hexagonal Fe2CoPt in P-6m2 by EAM (force field) => volume per atom 12 Å3/atom
tetragonal SiO2 in I4_1/amd, -0.8% uniaxial strain along [100] by SevenNet-0+D3(BJ) (machine-learned potential) => volume per atom 9 Å3/atom [expt.: unstrained SiO2 (P3221): volume = 12.54 Å³/atom (diffraction)]
rhombohedral ordered In0.5Ga0.5BN2 in R3m by PET-OMAD-S (machine-learned potential) => volume per atom 9 Å3/atom
K2NiF4-type K2MnF4, +1% biaxial strain in the (001) plane by SevenNet-l3i5+D3(BJ) (machine-learned potential) => volume per atom 17 Å3/atom
rhombohedral Sn2CSi in R3m, -1% biaxial strain in the (0001) plane by DFT-PBE => volume per atom 22 Å3/atom
rhombohedral LiSbTi2S6 in R3, +1.5% uniaxial strain along [0001] by DFT-PBE => volume per atom 20 Å3/atom
cubic BaMoO3 by DFT-r2SCAN => volume per atom 13 Å3/atom
monoclinic ordered GaTe0.25Se0.75 in P2/m, +3% biaxial strain in the (001) plane by PET-MAD-S 1.6+D3(BJ) (machine-learned potential) => volume per atom 27 Å3/atom
monoclinic ZrI4 in P2/c, +1.2% uniaxial strain along [100] by DFT (LDA) => volume per atom 38 Å3/atom
tetragonal PbSnHf2O6 in P4/mmm, at 9 GPa by PET-OMAD-S (machine-learned potential) => volume per atom 13 Å3/atom
VPd3Ni2SiGe2 in Pm, +1.2% biaxial strain in the (001) plane by SevenNet-0 (machine-learned potential) => volume per atom 14 Å3/atom
orthorhombic Fe4ZnB4Si in Cmmm, spins alternating (001) planes by DFT-PBEsol => volume per atom 9 Å3/atom
tetragonal TmIrNiAs2 in P4/nmm by DFT-PBE => volume per atom 17 Å3/atom
monoclinic Ti2PdNiSi4 in Pm by PET-OMat-S (machine-learned potential) => volume per atom 14 Å3/atom
Ti3Ir3GeSi2 in P-6, -2% biaxial strain in the (0001) plane by PET-OMAD-S (machine-learned potential) => volume per atom 14 Å3/atom
tetragonal NaLaTi2O6 in P4/mmm, +2% biaxial strain in the (110) plane by PET-OMat-S+D3(BJ) (machine-learned potential) => volume per atom 12 Å3/atom
orthorhombic Fe2CoPd3Ni2 in Pmmm, +1.5% biaxial strain in the (100) plane by DFT (LDA) => volume per atom 12 Å3/atom
SnSi3C2Ge2 in Cm, -2% uniaxial strain along [100] by PET-OMat-S (machine-learned potential) => volume per atom 17 Å3/atom
orthorhombic ZnCl2, -0.8% uniaxial strain along [010] by PET-OMAD-S (machine-learned potential) => volume per atom 25 Å3/atom [expt.: unstrained ZnCl2 (P21/c): volume = 25.33 Å³/atom (diffraction)]
tetragonal ordered Hf0.5Zr0.5O2 in P-4m2 by DFT (LDA) => volume per atom 11 Å3/atom
GaAlP2 in R3m, +1.2% biaxial strain in the (0001) plane by r²SCAN+D4 => volume per atom 21 Å3/atom
tetragonal HfGeO4 in P-4m2 by DFT-PBE => volume per atom 11 Å3/atom [expt.: HfGeO4 (I41/a): volume = 10.34 Å³/atom (diffraction)]
cubic BaSrZrSnO6 in F-43m, +1.6% biaxial strain in the (001) plane by MACE-MPA-0 (machine-learned potential) => volume per atom 15 Å3/atom
InGa5Sc2N8 in P-42m, +1% uniaxial strain along [001] by PET-OMAD-S (machine-learned potential) => volume per atom 13 Å3/atom